First-principles data

DFT-r2SCAN predicts that LiNi5Sn3 in Cmcm has a bulk modulus B_0 of 134 GPa. r2SCAN+U gives Ca33Mn4GeO38 in R3 a bulk modulus B_0 of 113 GPa. DFT-r2SCAN gives NiAs-type titanium monoantimonide a bulk modulus B_0 of 94 GPa. DFT-r2SCAN predicts that PdPtCdPb in Cmcm has a bulk modulus B_0 of 114 GPa. r2SCAN+U predicts that Rh2Mo3O12 in Pbcn has a bulk modulus B_0 of 41 GPa. DFT-r2SCAN gives Mo2Ni3Si Laves phase a bulk modulus B_0 of 261 GPa. DFT-r2SCAN gives KBaAlMoO6 in F-43m a bulk modulus B_0 of 175 GPa. DFT-r2SCAN gives CaMg7B16 in P6/mmm a bulk modulus B_0 of 148 GPa. r2SCAN+rVV10 gives Cu2Ti8Se16I in R3m a bulk modulus B_0 of 29 GPa. DFT-r2SCAN gives Ga2Al4O9 in C2/m a bulk modulus B_0 of 197 GPa. DFT-r2SCAN predicts that WMo2GaSi5 in C2 has a bulk modulus B_0 of 216 GPa. DFT-r2SCAN gives AlWO4 in C2/m a bulk modulus B_0 of 266 GPa. DFT-r2SCAN predicts that PrPtGa2 in Cmcm has a bulk modulus B_0 of 92 GPa. r2SCAN+rVV10 predicts that HgCdTeSe in R3m has a bulk modulus B_0 of 48 GPa. DFT-r2SCAN predicts that Mn2C in I41/amd has a bulk modulus B_0 of 108 GPa. DFT-r2SCAN predicts that (NH4)2Cd4ClF9 in P2_1/m has a bulk modulus B_0 of 59 GPa. DFT-r2SCAN predicts that ZnCoS2 in I-42d has a bulk modulus B_0 of 76 GPa. DFT-r2SCAN gives scheelite-type SrMoO4 in I41/a a bulk modulus B_0 of 73 GPa. As measured, it has a bulk modulus of 73 GPa (from elastic constants compiled in Landolt-Börnstein). DFT-r2SCAN predicts that Cs3Ge13Si4 in Fd-3m has a bulk modulus B_0 of 43 GPa. DFT-r2SCAN gives HfGeSi in Cmcm a bulk modulus B_0 of 129 GPa. DFT-r2SCAN predicts that Zn17Ti15N32 in P1 has a bulk modulus B_0 of 167 GPa. r2SCAN+rVV10 predicts that RbPaSb2 in R-3m has a bulk modulus B_0 of 33 GPa. DFT-r2SCAN gives YAg4Sn3Te8 in R-3m a bulk modulus B_0 of 53 GPa. r2SCAN+U predicts that RhTiCl6 in C2 has a bulk modulus B_0 of 20 GPa. DFT-r2SCAN predicts that Al2SeS in R3m has a bulk modulus B_0 of 23 GPa. DFT-r2SCAN predicts that Ta4Ir5Ga in P2/m has a bulk modulus B_0 of 279 GPa. r2SCAN+rVV10 gives PmCd2F7 in P-1 a bulk modulus B_0 of 118 GPa. DFT-r2SCAN predicts that RbLi2TaSi4O12 in C2 has a bulk modulus B_0 of 69 GPa. DFT-r2SCAN predicts that Ba3Lu2WO9 in P-3m1 has a bulk modulus B_0 of 138 GPa. DFT-r2SCAN gives DyRh2Ge2 in I4/mmm a bulk modulus B_0 of 148 GPa. DFT-r2SCAN predicts that lithium metavanadate in C2/c has a bulk modulus B_0 of 20 GPa. r2SCAN+rVV10 gives KNaAl2Te2Se2 in C2/c a bulk modulus B_0 of 20 GPa.